formula  symmetry  system  theory  remark  result  experimental value
Be2PI  R3m  sheet, 2 layers  PET-MAD-S 1.6+D3(BJ) (machine-learned potential)  -  cleavage energy 0.3 J/m^2  -
wurtzite aluminum arsenide  -  -  rSCAN  -  cell volume per atom 23 Å^3/atom  AlAs (F-43m): volume 22.67 Å³/atom (diffraction)
α-cristobalite silicon dioxide(100) surface  -  slab thickness = 5.1 Å  Tersoff (force field)  -  surface energy per unit area 2.4 J/m^2  SiO2 (phase not stated): mean surface energy 0.307 J/m² (silica)
ordered ZnS0.5Te0.5  P3m1  -  DFT (PBEsol)  -  lattice parameter along the a axis 4.031 Å; unit-cell parameter c 6.635 Å  -
YSc3InN5  Cm  -  DFT-LDA  -  directional harmonic mean hole mass ⟨1/mh*⟩⁻¹ 0.613 m0  -
Al3P2As(100) surface  Imm2  slab thickness = 5.9 Å  HSE06 hybrid DFT  -  calculated band gap 1.0 eV  -
Ga6PAs3Sb2  Pmm2  neutral Ga monovacancy (site 5 of 6), periodic cell with 24 atoms  PBE+D3  -  calculated energy gap between occupied and unoccupied states 0.000 eV  -
NiZnSe2(11-20) surface  R-3m  slab thickness = 7.2 Å  DFT (PBE)  -  work function φ 4.7 eV  -
boron phosphide  P6_3/mmc  -  vdW-DF-C09  -  cell volume per atom 16 Å^3/atom  BP (F-43m): volume 11.77 Å³/atom (diffraction)
B27 titanium monosilicide(001) surface  -  slab thickness = 14.9 Å  r2SCAN meta-GGA  -  DOS within ~0.2 eV of EF 0.635 states/eV per atom  -
ordered Cd0.2Mg0.3Zn0.5Te  Pm  -  PBE+D3  -  directional harmonic mean hole mass ⟨1/mh*⟩⁻¹ 0.282 m0  -
GaSbTe3  R3m  freestanding sheet, 2 layers thick  PBE+D3(BJ)  -  calculated band gap 0.0 eV  -
Heusler LiAg2In  Fm-3m  (110) surface, 9.4 Å film  r2SCAN meta-GGA  doubtful: it includes the strain energy of another functional's geometry  surface energy per unit area 0.8 J/m^2  -
orthorhombic nickel germanide  -  Al on the Ge site, 1 of 16 replaced  DFT (PBE)  -  substitution energy E_sub -0.4 eV  -
Mo3Se5S  -  freestanding sheet  HSE06@PBE  -  calculated band gap 2.0 eV  -
GeWO5  Pmma  -  DFT (PBE)  -  cell volume per atom 13 Å^3/atom  -